compound	symmetry	case	functional	atomic volume [A^3/atom]	observed
AsI2InPb	P-6m2, #187	-	r2SCAN+rVV10	41	-
N2NbZr	Imma, #74	-	GGA-PBEsol	11	-
ScAlO3 (scandium aluminate)	R3c, #161	P = 2 GPa	GGA-PBEsol	10	ScAlO3 (Pnma) at ambient pressure: volume = 9.30 Å³/atom (293 K, diffraction)
N2NbTa	P-6, #174	(0001) biaxial strain, ε = -3%	PET-MAD-S 1.6 (machine-learned potential)	11	-